{"formula": "Al2CaO6Th", "sg": "R32, #155", "xc": "r2SCAN", "volume [Å^3/atom]": 10.4}
{"formula": "Ni2In-type CaF2", "sg": "P63/mmc", "lab value": "CaF2 (Fm-3m): volume = 13.59 Å³/atom (diffraction)", "xc": "r2SCAN", "volume [Å^3/atom]": 12.0}
{"formula": "YScSe3", "sg": "Fddd", "xc": "r2SCAN+rVV10", "volume [Å^3/atom]": 26.0}
{"formula": "BeCs2H6Si", "sg": "P3m1, #156", "xc": "r2SCAN", "volume [Å^3/atom]": 21.2}
{"formula": "Hf6N2Te", "sg": "C222_1, #20", "xc": "r2SCAN", "volume [Å^3/atom]": 17.6}
{"formula": "Ce2O5Sr2", "sg": "Cmcm, #63", "xc": "r2SCANh", "volume [Å^3/atom]": 17.0}
{"formula": "Mg3C4H4Cl6", "sg": "P-1, #2", "xc": "r2SCAN+rVV10", "volume [Å^3/atom]": 14.9}
{"formula": "molybdenum dioxide (MoO2)", "sg": "Pnma, #62", "lab value": "MoO2 (P21/c): volume = 10.96 Å³/atom (diffraction)", "xc": "r2SCAN", "volume [Å^3/atom]": 10.8}
{"formula": "MgN3Zr2", "sg": "P-3m1, #164", "xc": "r2SCAN", "volume [Å^3/atom]": 11.7}
{"formula": "As7Cu23GePbS32", "sg": "Cm, #8", "xc": "r2SCAN", "volume [Å^3/atom]": 18.6}
{"formula": "GaLiS3Zn", "sg": "Cm, #8", "xc": "r2SCAN+rVV10", "volume [Å^3/atom]": 19.5}
{"formula": "Cs3Zn2InBi3", "sg": "Pmmn", "xc": "r2SCAN+rVV10", "volume [Å^3/atom]": 37.0}
{"formula": "NbTe2Se2", "sg": "C2/c", "xc": "r2SCAN+rVV10", "volume [Å^3/atom]": 28.1}
{"formula": "SnTe", "sg": "I4/m", "lab value": "SnTe (Fm-3m): volume = 31.11 Å³/atom (diffraction)", "xc": "r2SCAN+rVV10", "volume [Å^3/atom]": 33.9}
{"formula": "As2Ca", "sg": "P2_1/m, #11", "xc": "r2SCAN+rVV10", "volume [Å^3/atom]": 22.7}
{"formula": "Cu8O9Pd", "sg": "C2/c, #15", "xc": "HSE06", "volume [Å^3/atom]": 11.0}